Calculated properties

Within vdW-DF2, PtSeTe in P3m1 (at 0.5 GPa) (remark: doubtful: it relaxed to a cell whose proportions differ from the given one's by over 8%) is found to have a calculated band gap Eg of 0.00 eV.
Within LDA, Cd2ZnS2Se in I-4m2 is found to have a calculated band gap Eg of 0.91 eV.
tetragonal InScAl2N4 in P-42m was studied in PBEsol, where its calculated band gap Eg equals 2.32 eV.
monoclinic Hf2Zr5N7 in C2/m (ordered C2/m structure with 48% unlike-atom pairs) was studied in r²SCAN, where its calculated band gap Eg equals 0.00 eV.
tetragonal TiGeO4 in P-42_1m was studied in RPBE, where its calculated band gap Eg equals 1.60 eV.
beta-diniobium nitride was studied in vdW-DF-C09, where its calculated band gap Eg equals 0.00 eV. Experimentally, Nb2N (phase not stated) has a band gap of 0 eV (a metal, no gap).
Within PBE, monoclinic ordered Ga0.375Al0.625N in Cm ((001) plane strained biaxially by -1.5%, remaining dimensions unchanged) is found to have a calculated band gap Eg of 3.57 eV.
Within PBE, ZrGe2 in Fddd (on the lattice of TiGe2) is found to have a calculated band gap Eg of 0.00 eV. As measured, unstrained ZrGe2 (oC12 (ZrSi2), Cmcm) has a band gap of 0 eV (a metal, no gap).
Within PBEsol, tetragonal Pb3SnRu2O9 in P4/mmm ((110) biaxial strain, ε = +1.5%) is found to have a calculated band gap Eg of 0.00 eV.
YNbO4 in P21 (-1.6% biaxial strain in the (100) plane) was studied in GW (G0W0 from PBE), where its calculated band gap Eg equals 3.83 eV. Experimentally, unstrained YNbO4 (C2/c) has an optical gap of 4.4 eV (luminescence excitation spectrum).
Within PBE, w-aluminum nitride (uniaxially strained by +1% along [0001], zero transverse strain) is found to have a calculated band gap Eg of 4.15 eV. Measurements on unstrained AlN (adamantine, P63mc) find a band gap of 6.2 eV (300 K).
monoclinic MnCoAs4 in P2/m was studied in LAK, where its calculated band gap Eg equals 0.00 eV.
rhombohedral In2GaAlO6 in R3 (at 4 gigapascals) was studied in PBEsol, where its calculated band gap Eg equals 2.26 eV.
Within PBE, In3Ga2AlN6 in Cm (+1.2% shear strain between [001] and [010]) is found to have a calculated band gap Eg of 0.54 eV.
monoclinic PtPdNi2Si4 in Pm ((100) biaxial strain, ε = +1.2%) was studied in PBEsol, where its calculated band gap Eg equals 0.00 eV.
Within r²SCAN, tetragonal CoAgAl2 in P4/mmm (ferromagnetic) is found to have a calculated band gap Eg of 0.00 eV.
Within GW (G0W0 from PBEsol), tetragonal ordered Zr0.25Ti0.75O2 in P-4m2 ((110) biaxial strain, ε = -2.4%) is found to have a calculated band gap Eg of 3.60 eV.
hexagonal Y2Ni12As7 in P-6 was studied in r²SCAN, where its calculated band gap Eg equals 0.00 eV.
Within r²SCAN, NaSnP in P63mc is found to have a calculated band gap Eg of 0.88 eV. Experiment gives it an optical gap of 0.95 eV (from a Tauc plot for an indirect gap, at an unstated temperature, by diffuse reflectance).
trigonal MoCrS2Se2 in P3m1 ((0001) biaxial strain, ε = -1.2%) was studied in GW (G0W0 from PBEsol), where its calculated band gap Eg equals 0.87 eV.
A 2D sheet of MoTe2 (molybdenum ditelluride) (isotropic in-plane strain of +1.2%) was studied in HSE06@PBE, where its calculated band gap Eg equals 1.63 eV.
trigonal Zr2NbN3 in P-3m1 ((0001) biaxial strain, ε = -1%) was studied in LDA, where its calculated band gap Eg equals 0.00 eV.
A 2D sheet of In4AlGaSe6 was studied in HSE06@PBE, where its calculated band gap Eg equals 2.54 eV.
Within PBEsol, trigonal TiSi5C6 in P3m1 is found to have a calculated band gap Eg of 1.06 eV.